First-principles data

scheelite calcium tungsten oxide by r2SCAN, at 300 K with vibrations => V/N 13.2 Å3/atom [expt.: volume 13.03 Å³/atom (diffraction)]